First-principles data

ZrSnSe4 (I-4) by HSE06@PBE => calculated band gap 1.7 eV
LaAuCuGaSn (P4/nmm), 1:1 superlattice by MS-B86bl (remark: doubtful: it includes the strain energy of another functional's geometry) => energy of formation -0.6 eV per atom
TiVMo2Se4Te4 (P3m1), 2:2 superlattice by r2SCAN+rVV10 => net moment 0.1 μB per atom
Pd3Ag2Sb (Cmmm) by vdW-DF2 (remark: doubtful: it includes the strain energy of another functional's geometry) => energy of formation 0.0 eV per atom
PbZnSbF (P4/nmm) by DFT (PBEsol) => calculated band gap 0.0 eV
Nb2AlGa (P2/c), 2 + 2 superlattice by PET-OMat-S (machine-learned potential) => shear modulus (Hill average) 68.38 GPa, Young's modulus (Hill average) 176.7 GPa, Poisson's ratio (Hill average) 0.292, longitudinal speed of sound in a polycrystal 5.811 km/s, transverse speed of sound in a polycrystal 3.150 km/s, elastic Debye temperature 406.8 K
hcp Nb (P63/mmc) by r2SCAN meta-GGA => density of states within about 0.4 eV of the Fermi level 1.297 states/eV per atom
TiMgGa (P6_3/mmc) by HSE06 hybrid DFT => calculated band gap 0.0 eV
TaPt3 (P-6m2) by MACE-MPA-0 (machine-learned potential) => bulk modulus 227 GPa
NbCoGe (Pnma) by optB86b-vdW => density of states within about 0.4 eV of the Fermi level 0.626 states/eV per atom
Ba2AlGaSn2H2 (P3m1), 1:1 superlattice by AM05 (remark: doubtful: it includes the strain energy of another functional's geometry) => energy of formation -0.6 eV per atom
Mg2Sn2SbPAs2 (P1), 1:1 superlattice by DFT (PBEsol) => volume 28 Å³ per atom
η-AuSn4 (Ccce) by r2SCAN meta-GGA => volume 26 Å³ per atom [experimental value: AuSn4 (Aea2): volume = 24.84 Å³/atom (diffraction)]
BaSrLa2N2O2 (R3m), 1:1 superlattice by BEEF-vdW => calculated band gap 1.3 eV
InSnCu2 (P-6m2), 3:3 superlattice by DFT-LDA => calculated band gap 0.0 eV
SrGa3Al (I4mm) by r2SCAN meta-GGA => volume 21 Å³ per atom
HfZrIr3Ni3 (Pmmm), 2:2 superlattice by r2SCAN meta-GGA => mean distance from Zr to its 12 nearest neighbours 2.727 Å
Lu6Al2CO (P4/mmm), 1 + 1 superlattice by vdW-DF-C09 (remark: doubtful: it includes the strain energy of another functional's geometry) => energy of formation -1.0 eV per atom
Cu3Li (Pm-3m) by SCAN+rVV10 => density of states within about 0.4 eV of the Fermi level 0.281 states/eV per atom
Ta5V5Cu2 (Pmmm), 1:1 superlattice by r2SCAN meta-GGA => density 11.74 g/cm³, mean distance to the nearest neighbour 2.668 Å, lattice constant a 4.422 Å, lattice constant b 4.527 Å, lattice constant c 9.093 Å, mean distance from V to its 14 nearest neighbours 2.886 Å
NdCo2In (Pmma) by DFT (PBEsol) => volume 18 Å³ per atom
TaW2 (Fd-3m) by MS2 (remark: doubtful: it includes the strain energy of another functional's geometry) => energy of formation 0.1 eV per atom
NbPt (Pmma) by vdW-DF-cx (remark: doubtful: it includes the strain energy of another functional's geometry) => energy of formation -0.7 eV per atom
MoCo4Pt (F-43m) by r2SCAN+rVV10 (remark: doubtful: it includes the strain energy of another functional's geometry) => energy of formation 0.0 eV per atom
WRh2Co (Ama2) by HSE06 hybrid DFT => calculated band gap 0.0 eV
NbVC2 (Pmmn), 4:4 superlattice by r2SCAN meta-GGA => density of states within about 0.4 eV of the Fermi level 0.498 states/eV per atom
Nb2W2C3 (C2/m) by DFT (PBEsol) => density of states within about 0.4 eV of the Fermi level 0.397 states/eV per atom
SrCaPd4Al2 (P2_1/m), 2:2 superlattice by r2SCAN meta-GGA => mean distance from Sr to its 14 nearest neighbours 3.419 Å, mean distance from Ca to its 14 nearest neighbours 3.351 Å
zinc-blende GaSb (F-43m) by DFT (PBEsol) => calculated band gap 0.0 eV [experimental value: band gap = 0.8 eV (80 K, optical absorption edge)]
ZnInAsSe (R3m) by SevenNet-0 (machine-learned potential) => elastic constant C44 15.62 GPa, highest zone-centre vibration of the computed cell 196.7 cm⁻¹, Poisson's ratio (Hill average) 0.324, longitudinal speed of sound in a polycrystal 3.696 km/s, transverse speed of sound in a polycrystal 1.887 km/s, elastic Debye temperature 210.0 K
CrHfCN (Pmma), 2:2 superlattice by DFT (PBEsol) => energy of formation -0.8 eV per atom
SnHgSe2, sheet, two layers, parallel, Se over a hollow by EV93 (remark: doubtful) => electron affinity 3.6 eV